Calculated properties

Within PBEsol, tantalum substituting for scandium (Ta$_\text{Sc}$) in NiPt$_9$Sc$_2$ in P4/mmm (1 out of 4) is found to have a lattice constant a of 3.912 Å, a lattice constant c of 11.72 Å, a mean distance from the doped site to its 12 nearest neighbours of 2.764 Å and a change in volume per atom of -0.063 %.
The (110) surface plane of CrRh$_8$ in I4/mmm (film thickness 11.3 Å) was studied in r2SCAN, where its mean distance to the nearest neighbour equals 2.581 Å, its distance between the film's outermost nuclei equals 9.249 Å and its shortest distance between two atoms equals 2.557 Å.
Au$_3$Bi$_2$SbSn$_3$ in P1 was studied in PBEsol, where its density of states within about 0.4 eV of the Fermi level equals 0.462 states/eV per atom and its energy of mixing from AuSnSb and AuSnBi in the R3 structure equals -0.447 meV/atom.
The (100) surface plane of AgBiF$_2$S in Cmcm (film thickness 5.7 Å) was studied in PET-MAD-S 1.6 (machine-learned potential), where its surface energy equals 0.44 J/m2.
Aluminum substituting for platinum (Al$_\text{Pt}$) in Ca$_2$Pt$_3$Sn in R$\bar{3}$m (1 out of 12) was studied in PBEsol, where its substitution energy equals 0.39 eV.
Within PBEsol, Sc10Ga3Sb3 in P-62m is found to have a density of states within about 0.4 eV of the Fermi level of 0.803 states/eV per atom.
Hg$_2$In$_3$Li$_3$S$_2$Se$_6$ in P1 was studied in r2SCAN, where its electron effective mass equals 0.18 m_e.
A neutral gallium monovacancy (V$_\text{Ga}$) (site 1 of 7) in ordered In$_{0.125}$Ga$_{0.875}$As$_{0.25}$Sb$_{0.75}$ in P1 (simulation box of 32 atoms) was studied in HSE06, where its calculated widest gap near the Fermi level equals 0.295 eV and its calculated gap between filled and empty levels equals 0.000 eV.
Within HSE03, the (100) surface plane of CuPt$_2$Y in I4/mmm (film thickness 4.1 Å) (remark: doubtful: it includes the strain energy of another functional's geometry) is found to have a surface energy of 1.50 J/m2.
HfN$_2$Sc in P4/mmm was studied in HSE06, where its calculated band gap equals 0.00 eV.
Within HSE06, BaRh$_2$Zn in R3m is found to have a density of states within about 0.4 eV of the Fermi level of 0.483 states/eV per atom.
Pd$_5$Sn in Cmmm was studied in PBEsol, where its bulk modulus equals 188 GPa.
The (10$\bar{1}$0) surface plane of Ag$_2$CrO$_2$ in P$\bar{3}$m1 (film thickness 10.1 Å) was studied in r2SCAN, where its surface energy equals 1.19 J/m2.
The (010) surface plane of AlBiCa$_2$O$_6$ in P2$_1$/c (film thickness 11.1 Å) was studied in HSE06, where its calculated band gap equals 2.03 eV.
Within r2SCAN, the (10$\bar{1}$1) surface plane of Fe$_7$V$_6$ in R$\bar{3}$m (film thickness 7.8 Å) (remark: doubtful) is found to have a surface energy of 2.45 J/m2.
The (11$\bar{2}$0) surface plane of PSr$_2$ in R$\bar{3}$m (film thickness 8.8 Å) was studied in HSE06 (remark: doubtful: it includes the strain energy of another functional's geometry), where its surface energy equals 0.58 J/m2.
Tin substituting for zirconium (Sn$_\text{Zr}$) (next to 3 C) in AlCNZr$_3$ in P$\bar{3}$m1 (1 out of 18) was studied in PET-MAD-S 1.6 (machine-learned potential), where its substitution energy equals 3.09 eV.
Experiment gives Cd0.5Zn0.5S0.5Se0.5 (wurtzite, P63mc) a band gap of 2.45 eV (film, 300 K, optical transmission). Chlorine substituting for sulfur (Cl$_\text{S}$) (next to 4 Cd) in ordered Cd$_{0.5}$Zn$_{0.5}$S$_{0.5}$Se$_{0.5}$ in P3m1 (25% Cl substitution) was studied in TASK, where its calculated widest gap near the Fermi level equals 0.349 eV and its calculated gap between filled and empty levels equals 0.000 eV.
Within BEEF-vdW, the (110) surface plane of BiSn$_4$Te$_5$ in I4/m (film thickness 21.1 Å) (remark: doubtful) is found to have a density of states within about 0.2 eV of the Fermi level of 0.469 states/eV per atom.
Within r2SCAN, the neutral hydrogen interstitial (H$_\text{i}$) in In$_3$N$_7$Sc$_4$ in Imm2 (28-atom cell, chemical potentials of the pure elements) is found to have a formation energy of 1.67 eV.
A neutral oxygen monovacancy (V$_\text{O}$) (site 1 of 3) in MgO$_4$S in Pmn2$_1$ (simulation box of 24 atoms) was studied in HSE06, where its mean outward shift of the defect site's first shell of neighbours equals -0.144 Å and its largest shift of a host atom equals 0.264 Å.
A neutral H interstitial in Sr2TeBr2 in R-3m (35-atom cell) was studied in HSE06+D3(BJ), where its calculated gap between filled and empty levels equals 1.818 eV, its net spin moment of the cell equals 1 μB and its largest spin moment on one atom equals 0.279 μB.
Within r2SCAN, the (11$\bar{2}$0) surface plane of CoCu$_2$Pt$_2$ in R3m (film thickness 4.0 Å) is found to have a density of states within about 0.2 eV of the Fermi level of 0.591 states/eV per atom, a spin polarisation near the Fermi level of -44.14 % and a largest spin moment on one atom of 2.176 μB.
Within r2SCAN, tin substituting for molybdenum (Sn$_\text{Mo}$) in MoO$_4$Zn in P2/c (1 out of 4) is found to have a substitution energy of 5.93 eV.